GGA-PBEsol gives BaSrRu2Rh4In8 in P2/m, #10 a bulk modulus of 76 GPa.

PET-OMat-S (machine-learned potential) predicts that Ir2Co in C2/m, #12 has a formation energy of 0.0 eV per atom.

PET-MAD-S 1.6 (machine-learned potential) predicts that BaSrAg2Au2Sn2Se8 in P2 (+1% biaxial strain in the (001) plane) has a volume of 28 Å³ per atom.

LDA gives Cs2NaLi2Br5 in P-1, #2 a mean electron effective mass of 0.35 electron masses.

HSE predicts that ordered Mg0.8Hg0.2Se in R-3m, #166 (keeping the Mg4HgS5 lattice) has a calculated band gap of 1.1 eV.

r²SCAN gives Hg4PbSe2Te3 in R3m, #160 a volume of 35 Å³ per atom.

PET-OMat-S (machine-learned potential) gives TaS in P63/mmc, #194 an elastic constant C44 of 155.3 GPa, a Poisson's ratio (Hill average) of 0.270, a longitudinal speed of sound in a polycrystal of 5.444 km/s, a transverse speed of sound in a polycrystal of 3.058 km/s and an elastic Debye temperature of 407.5 K.

GGA-PBEsol predicts that SrLaCu2Ge12 in I4/mmm has a formation energy of -0.1 eV per atom.

r2SCAN+D3(BJ) predicts that WSSe in Pm (+2.25% uniaxial strain along [001], other dimensions held) has a mean electron effective mass of 0.48 electron masses.

PBE0 predicts that BaNiS2O8 in R-3, #148 (keeping the BaNiSe2O8 lattice) has a calculated band gap of 6.6 eV.

PET-OMat-S (machine-learned potential) gives LiCa2RuO6 in I4/m, #87 a volume of 11 Å³ per atom.

r²SCAN predicts that Ru2Ir9Co in P4/mmm, #123 ((001) plane strained biaxially by -1.2%) (remark: doubtful) has a largest spin moment on one atom of 2.028 μB.

r2SCAN+D3(BJ) predicts that GaSeBr7 in Pc, #7 (+2% strain applied along the [100] axis) has a volume of 34 Å³ per atom. In experiments on unstrained GaSeBr7 (Pc), the volume is 33.69 Å³/atom (208 K, diffraction).

r²SCAN predicts that tetragonal Cu2CdGeSe4 has a calculated band gap of 0.2 eV. Experiment gives it a band gap of 1.2 eV (tetragonal stannite, single crystal, 300 K, optical absorption).

r²SCAN gives ZnGa3AsTe4 in P1, #1 (keeping the ZnIn3AsTe4 lattice) a hole mass (harmonic mean over directions) of 0.254 m_e.

HSE12s gives Nb3Ru4In in R-3m, #166 (under biaxial strain of +1.5% in the (0001) plane, other dimensions fixed) a calculated band gap of 0.0 eV.

rSCAN gives Y2CoPt in P4/mmm a density of states within about 0.2 eV of the Fermi level of 0.430 states/eV per atom, a mean Fermi velocity of 6.218 10⁵ m/s, a spin polarisation near the Fermi level of 32.69 % and a largest spin moment on one atom of 1.498 μB.

r2SCAN+D3(BJ) gives Ti4Ta4TeSe3 in I4mm, #107 a formation energy of -0.8 eV per atom.

GW (G₀W₀@PBE) gives LaInAl2O6 in R32, #155 a calculated band gap of 3.3 eV.

r²SCAN predicts that Sn3Ge12Pb in P3m1, #156 (-0.5% strain applied along the [11-20] axis) has a volume of 26 Å³ per atom.

r²SCAN predicts that Cs2NbBr2I4 in I4/mmm has a lattice constant a of 8.227 Å, a lattice constant c of 11.09 Å, a density of 4.540 g/cm³ and a mean distance to the nearest neighbour of 3.000 Å.

GGA-PBEsol gives Cr3Pd in Pm-3n, #223 a bulk modulus of 259 GPa.

r²SCAN gives CdZn6S7 in R3m, #160 a mean electron effective mass of 0.20 electron masses.

PET-OMat-S (machine-learned potential) predicts that CoNi3Ge2 in P4mm, #99 has a formation energy of -0.2 eV per atom.

GGA-PBEsol predicts that TiWPtCu in Pm, #6 has a density of states within about 0.2 eV of the Fermi level of 0.645 states/eV per atom.

GGA-PBEsol gives paramontroseite VO2 in Pnma a volume of 10 Å³ per atom. In experiments on it, the volume is 11.21 Å³/atom (diffraction).

HSE predicts that B2 CoFe in Pm-3m, #221 (+1.6% uniaxial deformation along [001], cell otherwise fixed) has a density of states within about 0.2 eV of the Fermi level of 0.159 states/eV per atom, a spin polarisation near the Fermi level of 48.93 % and a largest spin moment on one atom of 3.304 μB. In the lab, unstrained CoFe (Pm-3m) shows an ordered moment of 2.9 μB (for Fe).

GGA-PBEsol predicts that Zr2Ti2W3N7 in R3m, #160 has a density of 10.72 g/cm³, a mean distance to the nearest neighbour of 2.145 Å, a lattice constant a of 3.067 Å, a lattice constant c of 52.95 Å and a mean distance from the W site to its 6 nearest neighbours of 2.164 Å.

PET-MAD-S 1.6 (machine-learned potential) gives Pb3ZrTi2O9 in Pm (+1.6% uniaxial strain along [001]) an energy relative to the unstrained cell of 1.425 meV/atom and a uniaxial stress, positive in tension of 1.959 GPa.

TM predicts that Cr2OSBr2 in Pmmn, #59 (remark: doubtful) has a mean electron effective mass of 1.40 electron masses.

PET-OMat-S (machine-learned potential) gives tetrataenite (FeNi) (+2.4% strain applied along the [001] axis) an energy relative to the unstrained cell of 3.497 meV/atom and a uniaxial stress, positive in tension of 4.258 GPa.

MACE-MPA-0 (machine-learned potential) predicts that Al2InAs3 in Cmc21, #36 (+0.75% strain applied along the [001] axis) has an energy relative to the unstrained cell of 0.505 meV/atom and a uniaxial stress, positive in tension of 0.854 GPa.